Computed values

We ran HSE06 on TaV5Rh2 intermetallic (P-4m2, #115) (-1% isotropic strain within the (001) plane) and found that its calculated band gap is 0.0 eV.
We ran HISS on NbCo2 intermetallic (P63/mmc, #194) and found that its calculated band gap is 0.0 eV. When NbCo2 (MgCu2 type, Fd-3m) is measured, the band gap is 0 eV (a metal, no gap).
We ran HSE06+D3(BJ) on C5H4N2O3S2 (P-1, #2) (P = 0.5 GPa) and found that its calculated band gap is 3.1 eV.
When SrPdSb2O6 (R3, #146) (using the SrPdBi2O6 cell parameters) is calculated with DD-PBE0, the calculated band gap is 1.5 eV.
We ran r2SCAN on BaAs3 (P21/c) (on the lattice of BaP3) and found that its calculated band gap is 1.0 eV.
When the cesium lanthanum lead fluoride CsLaPbF6 (P31c, #159) (P3 site ordering, fraction of unlike pairs = 100%) is calculated with PBEsol, the calculated band gap is 5.3 eV.
We ran TPSS on Ce2N2Cl5 (Cmmm) (at 4 GPa) and found that its calculated band gap is 0.0 eV.
We ran HSE06 on the sodium tantalum fluoride NaTaF3 (Imma, #74) (remark: doubtful: the cells may be in different spin or electronic states, so their differences needn't come from the stated change) and found that its calculated band gap is 0.0 eV.
We ran HSE06@PBE on the sodium magnesium antimonide NaMgSb (P4/nmm, #129) ([110] axis strained uniaxially by +1%) and found that its calculated band gap is 1.6 eV.
We ran AM05 on NaCl-type CdTe (ε_biax = +1.5% in the (110) plane, all other strains zero) and found that its calculated band gap is 0.0 eV. In the lab, unstrained CdTe (F-43m) shows a band gap of 1.47 eV (300 K).
When the indium gallium aluminum phosphide In3GaAl2P6 (C222, #21) is calculated with GW (G₀W₀@HSE06), the calculated band gap is 2.2 eV.
We ran HSE06 on the manganese rhodium cobalt silicide MnRhCoSi (F-43m, #216) (-3% isotropic strain within the (001) plane) and found that its calculated band gap is 0.0 eV.
We ran HSE06+D3 on C4Cl3CoO4Sn (R3, #146) and found that its calculated band gap is 4.5 eV.
We ran LDA on the titanium oxide Ti4O5 (I4/m, #87) (+2% isotropic strain within the (001) plane) and found that its calculated band gap is 0.0 eV.
We ran HSE06 on Y3LuS4Te2 (P-1, #2) (P-1 site ordering, fraction of unlike pairs = 43%) and found that its calculated band gap is 2.6 eV.
We ran B3PW91 on MgCd4STe4 (I-4m2, #119) and found that its calculated band gap is 2.1 eV.
When the hafnium chromium nitride Hf5CrN6 (C2/m, #12) is calculated with HSE06 (remark: not the ground state), the calculated band gap is 0.0 eV.
When CaTaN2 (I41/amd) is calculated with LDA, the calculated band gap is 0.0 eV.
We ran PBEsol on Zr2SC MAX phase (P63/mmc) and found that its calculated band gap is 0.0 eV. In the lab, it shows a band gap of 0 eV (211 MAX phase, hexagonal, metallic, no gap).
When TaNb2Ni2Al7 intermetallic (Cm, #8) ([010] axis strained uniaxially by -1.5%) is calculated with PBEsol, the calculated band gap is 0.0 eV.
When Pt5Au intermetallic (P-62m, #189) is calculated with LDA, the calculated band gap is 0.0 eV.
When Sn2Ge2SeTe3 (Cm, #8) (under +1.5% shear between [010] and [001]) is calculated with HSE06@PBE, the calculated band gap is 0.6 eV.
When PbHg3TeSe3 (Cm, #8) is calculated with HSE06, the calculated band gap is 1.1 eV.
We ran HSE06@PBE on zinc-blende MgTe (ε_biax = +1% in the (110) plane, all other strains zero) and found that its calculated band gap is 3.1 eV. Measurements on unstrained MgTe (F-43m) find a band gap of 3.6 eV.
We ran PBEsol+DMFT on MgZr2Mo (P4/mmm) and found that its calculated band gap is 0.0 eV.
We ran PBEsol+DMFT on FeRhPdMn (I-4m2) (at 3 GPa) and found that its calculated band gap is 0.0 eV.
When Sr2ZnPBi (P21/m, #11) is calculated with HSE06, the calculated band gap is 0.8 eV.
We ran LDA on MgZn4Se5 (I4/mmm) and found that its calculated band gap is 0.0 eV.
We ran MS1 on Fe5Pt4Ni intermetallic (Pmmm, #47) and found that its calculated band gap is 0.0 eV.
When the tin platinum sulfide Sn2PtS6 (C2/m, #12) (-0.5% isotropic strain within the (001) plane) is calculated with HSE06+D3, the calculated band gap is 2.3 eV.
We ran HSE06 on TiMoNi2Al4 intermetallic (Pmm2, #25) and found that its calculated band gap is 0.0 eV.
When Al5BNP3As2 (Pm, #6) (+2% isotropic strain within the (100) plane) is calculated with CAM-B3LYP, the calculated band gap is 3.6 eV.